Simulation summary

Compound & Symmetry & Functional & Remark & Calculated electronic band gap [eV] & measured \\
\hline
CsPmTiSe4 & P21/m, #11 & HSE06 & 4f levels left out & 2.5 & - \\
Fr2WI6 & Fm-3m, #225 & HSE06 & - & 1.1 & - \\
Ca2NiVO6 & P21/m, #11 & HSE06 & - & 0.1 & - \\
Sc2CrTeO8 & Cmmm, #65 & HSE06 & - & 2.2 & - \\
ZrMn & Fd-3m & r²SCAN & - & 0.0 & - \\
ScHf5N5 & C2/m, #12 & r²SCAN & - & 0.0 & - \\
Li5NpO6 & C2/m, #12 & HSE06 & - & 3.0 & - \\
K2MgHgF6 & Fm-3m, #225 & HSE06 & - & 5.2 & - \\
Li6NpO6 & R-3m, #166 & HSE06 & - & 4.3 & - \\
CuCdZnF6 & P-31c, #163 & HSE06 & - & 4.4 & - \\
CoGa2Se4 & P-3m1 & HSE06 & - & 0.0 & - \\
Ra2EuWO6 & Fm-3m, #225 & HSE06 & - & 0.6 & - \\
Zr3TaCo8 & R3m, #160 & r²SCAN & - & 0.0 & - \\
KVMo2O8 & C2/c, #15 & r²SCAN+U & - & 1.3 & - \\
TlLaSn2Cl8 & P-1, #2 & r²SCAN+rVV10 & - & 3.5 & - \\
Rb4Y3PaS8 & R-3m & HSE06 & - & 0.0 & - \\
Eu2I3Br & P3m1 & HSE06 & - & 3.0 & - \\
RbCeTeCl2 & Cmcm, #63 & HSE06 & - & 1.9 & - \\
La2CuAg & P4/mmm, #123 & r²SCAN & - & 0.0 & - \\
CsCo2PaO6 & Cmcm & r²SCAN+U & - & 2.1 & - \\
CsMo2O2(PO4)(P2O7) & P21, #4 & r²SCAN+U & - & 2.3 & - \\
PH4I & P4/nmm, #129 & r²SCAN+rVV10 & - & 4.2 & - \\
coronene & P21/c, #14 & HSE06 & - & 3.0 & C24H12 (P21/c): optical gap 2.8 eV (film, 100 nm, electron energy-loss spectroscopy) \\
PrOsH5 & Cmcm, #63 & r²SCAN & 4f levels left out & 1.7 & - \\